Computed values

Calculations on orthorhombic NbPt (Amm2) (-0.5% uniaxial strain along [001]) with r2SCAN (remark: without LO-TO splitting) yield a highest Γ-point phonon frequency of 215 cm^-1. With r2SCAN, we obtain for Li6SbO5I (F-43m) (remark: without LO-TO splitting) a highest Γ-point phonon frequency of 747 cm^-1. With rev-vdW-DF2, we obtain for CuScSe2 (P3m1) (remark: without LO-TO splitting) a highest Γ-point phonon frequency of 318 cm^-1. Calculations on cubic MgAuCuSn (F-43m) (on the lattice of MgNiCuSn) with PET-OMat-S (machine-learned potential) (remark: without LO-TO splitting) yield a highest Γ-point phonon frequency of 279 cm^-1. With r2SCAN, we obtain for orthorhombic Mg2ZnCdPt2O8 (Imm2) (+0.5% uniaxial strain along [010]) (remark: without LO-TO splitting) a highest Γ-point phonon frequency of 683 cm^-1. Calculations on Mg2HgZn2Te5 (R3m) (+4.5% shear strain between [0001] and [11-20]) with PBEsol (remark: without LO-TO splitting) yield a highest Γ-point phonon frequency of 280 cm^-1. Calculations on rhombohedral KIrS2 (R3m) with PET-OMAD-S (machine-learned potential) (remark: without LO-TO splitting) yield a highest Γ-point phonon frequency of 343 cm^-1. Calculations on triclinic In4AlGaAs4Sb2 (P1) with MACE-MPA-0 (machine-learned potential) (remark: without LO-TO splitting) yield a highest Γ-point phonon frequency of 323 cm^-1. Calculations on alpha-cristobalite SiO2 (P41212) with r2SCAN (remark: without LO-TO splitting) yield a highest Γ-point phonon frequency of 1203 cm^-1. When SiO2 (P41212) is measured, the highest zone-centre phonon is 1196 cm⁻¹ (powder, infrared spectroscopy). With PBEsol, we obtain for orthorhombic TiNbRu3Ga (Amm2) (remark: without LO-TO splitting) a highest Γ-point phonon frequency of 281 cm^-1. With PET-OMat-S (machine-learned potential), we obtain for orthorhombic In6PSb5 (Pmm2) (remark: without LO-TO splitting) a highest Γ-point phonon frequency of 278 cm^-1. Calculations on tetragonal CsIF (I4/mmm) with r2SCAN (remark: without LO-TO splitting) yield a highest Γ-point phonon frequency of 238 cm^-1. With HSE06, we obtain for ZrAuZn2 (Fm-3m) (remark: without LO-TO splitting) a highest Γ-point phonon frequency of 214 cm^-1. Calculations on orthorhombic WNbC2 (Pmm2) with HSE06 (remark: without LO-TO splitting) yield a highest Γ-point phonon frequency of 652 cm^-1. With HSE06, we obtain for trigonal Pt3Li2 (P-3m1) (remark: without LO-TO splitting) a highest Γ-point phonon frequency of 473 cm^-1. With rVV10, we obtain for VTe2 (P-3m1) (+2.4% shear strain between [1-100] and [0001]) (remark: without LO-TO splitting) a highest Γ-point phonon frequency of 248 cm^-1. With PBEsol, we obtain for Sr2CuAl (R3m) (remark: without LO-TO splitting) a highest Γ-point phonon frequency of 257 cm^-1. With PET-OMat-S (machine-learned potential), we obtain for rhombohedral CsNa2LaI6 (R3) (remark: without LO-TO splitting) a highest Γ-point phonon frequency of 141 cm^-1. Calculations on Hg2GeSiBi4 (I-4) with PET-OMAD-S (machine-learned potential) (remark: without LO-TO splitting) yield a highest Γ-point phonon frequency of 272 cm^-1. Calculations on TiSi2-type RuAl2 with PBEsol (remark: without LO-TO splitting) yield a highest Γ-point phonon frequency of 470 cm^-1. With PBEsol, we obtain for tetragonal CaSn2S3 (I4/mmm) (remark: without LO-TO splitting) a highest Γ-point phonon frequency of 218 cm^-1. Calculations on monoclinic CdBiSbF8 (Cm) with HSE06+D3(BJ) (remark: without LO-TO splitting) yield a highest Γ-point phonon frequency of 550 cm^-1. Calculations on CsSrH2F (P4/mmm) with LDA (remark: without LO-TO splitting) yield a highest Γ-point phonon frequency of 1143 cm^-1. With CHGNet 0.3.0+D3(BJ) (machine-learned potential), we obtain for Sr2CoZnO2Se2 (P3m1) (-1.5% uniaxial strain along [11-20], other dimensions held) (remark: not the ground state; without LO-TO splitting) a highest Γ-point phonon frequency of 559 cm^-1.